Calculated properties

GGA-PBEsol gives the (010) surface of Sr3Fe2O5 (Immm) (5.7 Å film) a magnetic moment of 0.69 μB per atom.

rev-vdW-DF2 gives CrMnP$_2$S$_6$ (C2, No. 5) a magnetic moment of 0.70 μB per atom.

GGA-PBE predicts that the (110) face of HfCoSi (F$\bar{4}$3m, No. 216) (8.2-Å-thick slab) has a magnetic moment of 0.00 μB per atom.

GGA-PBEsol gives the (110) surface of Heusler Co2MnGa (Fm-3m) (4.0 Å film) (remark: doubtful) a magnetic moment of 1.46 μB per atom.

GGA-PBE gives the (10$\bar{1}$0) face of NiAs-type CrTe (10.7-Å-thick slab) a magnetic moment of 1.98 μB per atom.

optB86b-vdW predicts that CuAl$_2$O$_4$ spinel has a magnetic moment of 0.14 μB per atom.

r²SCAN predicts that the (100) face of NiFe (C2/m, No. 12) (16.2-Å-thick slab) has a magnetic moment of 1.75 μB per atom.

optB86b-vdW predicts that Ta$_3$Nb$_3$Fe$_7$ (R3m, No. 160) has a magnetic moment of 0.55 μB per atom.

GGA-PBE predicts that the (110) face of MnFe$_2$Ni$_3$ (Pmmm, No. 47) (8.1-Å-thick slab) has a magnetic moment of 1.78 μB per atom.

GGA-PBEsol gives NiFePdCo (P31m, No. 157) a magnetic moment of 1.38 μB per atom. Measurements on Fe0.25Co0.25Ni0.25Pd0.25 (alloy, Fm-3m) find a saturation moment per atom of 1.458 μB (50 K, isothermal magnetization curve).

LDA gives the (11$\bar{2}$0) face of RhCo (P$\bar{6}$m2, No. 187) (8.0-Å-thick slab) a magnetic moment of 1.23 μB per atom.

revPBE gives Ti$_3$Co$_3$SiGe$_2$ (P$\bar{6}$, No. 174) a magnetic moment of 0.08 μB per atom.

r²SCAN predicts that a (100) surface slab of MnAlGe (approximately 8 Å thick, with Hf on the outermost Mn sites) has a magnetic moment of 0.44 μB per atom.

GGA-PBE gives the (11$\bar{2}$0) face of CoAgAl (P3m1, No. 156) (5.6-Å-thick slab) a magnetic moment of 0.46 μB per atom.

GGA-PBE gives the (100) face of MnPBr (Pca2$_1$, No. 29) (11.7-Å-thick slab) (remark: not the ground state) a magnetic moment of 0.83 μB per atom.

GGA-PBEsol gives PdNi (R-3m) a magnetic moment of 0.51 μB per atom.